First-principles data

potassium nitrite (KNO2) (space group No. 14) / r2SCAN / theoretical density: 2.01 g cm⁻³ / energy above the lowest-energy combination of other phases: 19 meV/atom / cohesive energy: 3.79 eV/atom [observed: KNO2 (monoclinic, Cm): density = 1.915 g/cm³]
Ca5In2As6 (space group No. 55) / r2SCAN+rVV10 / average volume per atom: 25.0 Å³/atom
β-Li2TiO3 (space group C2/c) / G0W0 from r2SCAN / G0W0 Fermi surface complexity factor for electrons: 2.5 / smallest principal electron effective mass (G₀W₀): 1.76 m0 / maximum eigenvalue of the G0W0 electron effective mass tensor: 2.97 m0 / assured electron complexity factor (G0W0): 1.3 / assured G0W0 electron DOS effective mass: 2.92 m0
YAu8Al4 (space group No. 139) / r2SCAN / current spin polarization (I_maj − I_min)/(I_maj + I_min): 0.00 % / ħω_p (minimum over directions): 4.62 eV / maximum directional plasma frequency ωp,max: 5.92 eV / resistivity–mean free path product: 14.3 10⁻¹⁶ Ω m² / (ρλ)_min (best transport axis): 11.1 10⁻¹⁶ Ω m² / (ρλ)_max (worst axis): 16.8 10⁻¹⁶ Ω m²
LiHfSe2 (space group P-3m1) / G0W0 from r2SCAN / hot-electron lifetime at 2 eV (G0W0): 2.1 fs / G0W0 electron inelastic scattering length at 2 eV: 1.2 nm / G0W0 electron inelastic scattering length at 5 eV: 1.0 nm / G0W0 quasiparticle lifetime of holes 2 eV below the Fermi level: 18.2 fs / G0W0 hole inelastic mean free path at 2 eV: 8.5 nm
Mo2InN (space group No. 194) / r2SCAN / bulk modulus B: 131 GPa
CdSn2As2 (space group I41/amd) / r2SCAN / total magnetic moment per atom: 0.00 μB per atom
InSbTe3 (space group No. 160) / G0W0 from r2SCAN (with r2SCAN's spin-orbit coupling added) / calculated lowest direct G₀W₀ quasiparticle gap including SOC: 1.02 eV / calculated G₀W₀+SOC gap difference Eg(direct) − Eg(fundamental): 0.42 eV
Cu3Au-type TiPt3 / Ziman's formula (on r2SCAN's electron-phonon coupling, with PBEsol's spin-orbit correction) / r2SCAN phonon-limited temperature coefficient of resistivity α at 300 K with any correction for spin-orbit coupling: 0.359 % per K
D019 Ni3In / r2SCAN / average volume per atom: 12.7 Å³/atom
Al4C2SeS (space group P3m1) / BSE on r2SCAN / C K-edge linear dichroism: 1.10 Mb / BSE core-exciton binding energy of the first C K-edge peak: -1.1 eV
Ga2SbSe4 (space group No. 126) / HSE06 / Nv*K* for holes (HSE06): 1.4 / HSE06 hole effective mass along the lightest direction: 1.44 m0 / mh* in the heaviest direction (HSE06): 3.07 m0 / minimum vertical separation between the two highest valence bands near the VBM (HSE06): 0.00 eV / assured Nv*K* for holes (HSE06): 1.4 / assured hole density-of-states effective mass (HSE06): 2.16 m0
Na2Ca2Si5O13 (space group No. 2) / r2SCAN / enthalpy of formation: -3.00 eV/atom
AgGa5S8 (space group No. 111) / DD-RSH-CAM with spin-orbit coupling / calculated VBM–CBM gap: 2.89 eV
Fe5Pd7 (space group No. 12) / r2SCAN / modulus of rigidity: 55 GPa / tensile modulus: 150 GPa
Li5NbO5 (space group No. 12) / r2SCAN / average volume per atom: 9.7 Å³/atom
sulvanite-type Cu3VTe4 (space group P-43m) / AMSET without the carriers' screening of phonons (r2SCAN's bands fitted to HSE06's, with spin-orbit coupling) / Fröhlich scattering fraction for electrons in the impurity-free crystal at 600 K: 92 % / AMSET peak σS² along the most favourable axis divided by σS² along the least favourable axis at equal n-type doping and 600 K: 1.0 / (S²σ)_max along the best-performing axis (n-type, T = 600 K, AMSET): 56.0 μW/(cm K²) / AMSET n-type conductivity at 600 K for n = 10¹⁹ cm⁻³: 37 S/cm / AMSET-calculated mobility at 600 K for an electron concentration of 10¹⁹ cm⁻³: 23 cm²/Vs
Sc2Co2Ni15 (space group No. 194) / r2SCAN / average volume per atom: 11.8 Å³/atom
K3TbF6 (space group No. 14), (1 0 0)-oriented surface / r2SCAN / surface energy per unit area: 0.38 J m⁻²
Fe4Co5 (space group I4/mmm) / r2SCAN, with independent particles / film k at 193 nm: 1.54 / refractive index n of the film at 193 nm: 1.05 / thickness for OD 3 at 193 nm: 73 nm
Ca2Ga2SeS4 (space group No. 164) / r2SCAN+rVV10 / bulk modulus B: 43 GPa
Zn2Si2AsP3 (space group No. 5) / r2SCAN / BTE-calculated LTC along the a axis at 300 K using r2SCAN: 23.65 W m-1 K-1 / lattice contribution to the thermal conductivity along b at 300 K (Boltzmann transport, r2SCAN meta-GGA): 20.55 W m-1 K-1 / c-axis κ_lat at 300 K from first-principles Boltzmann transport (r²SCAN): 24.73 W m-1 K-1 / phonon mean-free-path at a normalised accumulated thermal conductivity of 0.5 at 300 K (Peierls–Boltzmann equation, r²SCAN): 432.5 nm / isotopically pure average lattice thermal conductivity at 300 K (r2SCAN, BTE): 23.89 W m-1 K-1 / proportion of heat-carrying phonon scattering due to four-phonon interactions in an r2SCAN BTE calculation at 300 K: 5.5 %
manganese metasilicate clinopyroxene / r2SCAN+U / maximum on-site magnetic moment: 4.23 Bohr magnetons / saturation magnetization: 0.00 T / energy of the lowest non-ferromagnetic order relative to the ferromagnetic state: -15 meV per magnetic atom
orthorhombic indium molybdate / HSE06 / total magnetic moment per atom: 0.00 μB per atom
NbSb6O12 (space group No. 148) / r2SCAN, with independent particles / film k at 365 nm: 0.22 / refractive index n of the film at 365 nm: 2.73
Sc2ZnGe2 (space group No. 127), (2 0 1)-oriented surface / r2SCAN / surface energy per unit area: 1.16 J m⁻²
Hf2Ti2C3 (space group C2/m) / r2SCAN / enthalpy of formation: -0.96 eV/atom
Rh2UO6 (space group P42/mnm) / Boltzmann equation in r2SCAN / proportion of κL due to wave-like phonon tunnelling at 300 K (Boltzmann equation, r2SCAN): 1.43 % / lattice thermal conductivity anisotropy κ_max/κ_min at 300 K (r2SCAN): 1.12 / r2SCAN phonon thermal conductivity κph in the direction of poorest heat conduction at 300 K: 21.04 W m-1 K-1 / mode-averaged phonon linewidth normalized by frequency at 300 K with the r2SCAN meta-GGA: 0.7 % / direction-averaged lattice contribution to the thermal conductivity at 300 K from Boltzmann transport theory at the r2SCAN level: 21.86 W m-1 K-1
8H-zinc sulfide / r2SCANh / average volume per atom: 19.6 Å³/atom [observed: volume = 19.71 Å³/atom (8-layer polytype, diffraction)]
La4Cu5Sb8 (space group No. 99) / r2SCAN, from the optical spectrum / intraband plasma frequency: 4.42 eV
Pr3BiTe2 (space group No. 65) / r2SCAN+rVV10 / average volume per atom: 33.3 Å³/atom
silicon diarsenide (SiAs2) (space group No. 62) / r2SCAN+D4 / modulus of rigidity: 20 GPa / tensile modulus: 48 GPa